DFT results

Task: estimate the DFT-PBEsol result for layered hexagonal AlN (P63/mmc) (remark: without LO-TO splitting).
Answer: top zone-centre optical mode 688 cm^-1
In experiments on AlN (F-43m), the highest zone-centre phonon is 646 cm⁻¹ (film, infrared spectroscopic ellipsometry).

Q: What does DFT (LDA) give for Mo1 S4 Sn1 (P-6m2) (remark: without LO-TO splitting)?
A: The top zone-centre optical mode is 433 cm^-1.